First-principles data

- Cr3PdN (Pm-3m): OFR2 calculated density 7.93 g/cm3, N(E_F) 0.62 per eV per atom
- CoFeAu2O4 (R-3m): r²SCAN+U modulus of rigidity (G) 63 GPa, modulus of elasticity in tension 167 GPa
- Hf31C16N16 (R3m): r2SCAN volume 12 Å³ per atom
- Ge2 Si8 Ta2 W3 (C2, monoclinic): r²SCAN+rVV10, with independent particles 365 nm k value of the film 2.55, thin-film refractive index (n) at λ = 365 nm 3.95
- As1 Sb1 Sn2 Te2 (P3m1, trigonal): r²SCAN+rVV10 E_f -0.2 eV/atom
- Ba1 O3 Si1 (R3̄m, rhombohedral): r2SCAN a-axis lattice thermal conductivity at room temperature (r2SCAN, phonon BTE) 3.33 W/mK, κ_lat,b (300 K, BTE, r2SCAN) 3.33 W/mK, c-axis lattice thermal conductivity at room temperature from the Boltzmann transport equation with r2SCAN 5.80 W/mK, mean free path above which phonons carry half of the heat at room temperature (Boltzmann transport, r²SCAN) 24.5 nm, average LTC at room temperature excluding isotope scattering, from r2SCAN Boltzmann transport calculations 4.17 W/mK, four-phonon (4ph) share of scattering among the phonons responsible for heat transport at room temperature from the Peierls–Boltzmann equation in r2SCAN 6.7 %
- Na2 O2 (P6̄2m, hexagonal): r2SCAN E_f -1.2 eV/atom; vs expt.: formation enthalpy -513.2 kJ/mol (hexagonal, 298 K)
- CaLu2O4 (Pnma): r2SCAN volume 13 Å³ per atom; vs expt.: volume 13.29 Å³/atom (diffraction)
- Lu1 O1 P1 Zn1 (R3̄m, rhombohedral): r²SCAN+rVV10 modulus of rigidity (G) 65 GPa, modulus of elasticity in tension 164 GPa
- P1 S1 Si1 (Pnma, orthorhombic): r2SCAN E_f -0.4 eV/atom
- O4 Ta1 Ti1 (Pc, monoclinic), double counting: following, bands: r2scan, kelvin: 600, wavelength: 633: r²SCAN+DMFT at 600 K with no U on the anions, paramagnetic, at long wavelengths zero-frequency electronic refractive index n(0) within DMFT 2.43
- Ca1 Cl2 H1 La1 O1 (P4/nmm, tetragonal): r2SCAN calculated band gap 4.2 eV
- TiGeO4 (P2/c): HSE06 calculated band gap 4.0 eV
- Na1 Sb1 Zr1 (P4/nmm, tetragonal): r2SCAN E_f -0.6 eV/atom
- Bi2 C1 Ca6 O1 (Fm3̄m, cubic), (110) surface: r2SCAN (remark: may be polar) γ_surf 1.3 J m-2
- Zn9Ga4Te11 (Pmm2), (010) surface: r²SCAN+rVV10 γ_surf 0.4 J m-2
- Cr1 F6 Li1 Tl2 (R3̄m, rhombohedral): r2SCAN calculated density 6.80 g/cm3, energy above the lowest-energy combination of other phases -17 meV per atom, crystal binding energy relative to isolated atoms 4.14 eV/atom
- Al3 B1 Ba2 S8 (Pm, monoclinic): r2SCAN volume 25 Å³ per atom
- wurtzite GaP: r2SCAN K_0 87 GPa; vs expt.: GaP (F-43m): bulk modulus 88 GPa (293 K)
- O3 Pb1 V1 (P2₁/m, monoclinic): HSE06, on the structure from r²SCAN+U, of the electrons alone, at long wavelengths refractive index from the HSE06 hybrid functional 2.206, optical birefringence from the HSE06 hybrid functional 0.118
- half-Heusler ScPtSb (F4̄3m, cubic), gap: HSE06, wavelength: 230, period: 100, width: 30, height: 150: Meep, on r²SCAN+rVV10 with the gap of HSE06 WGP extinction ratio at 230 nm 38.1 dB, wire-grid polarizer transmittance at 230 nm 38 %
- Ge1 N4 Ta5 (P6̄m2, hexagonal): r2SCAN magnetic moment per atom 0.0 μB/atom
- Ag1 B2 La1 Na2 O6 (P2₁/c, monoclinic): HSE06 calculated direct band gap 4.00 eV, calculated density 4.38 g/cm3, energy above the lowest-energy combination of other phases 16 meV per atom
- Ge2TeI2 (R-3m), carriers: both: HSE06 with spin-orbit coupling where it matters, averaged at 300 K HSE06 mean hole effective mass m_h* 0.49 m0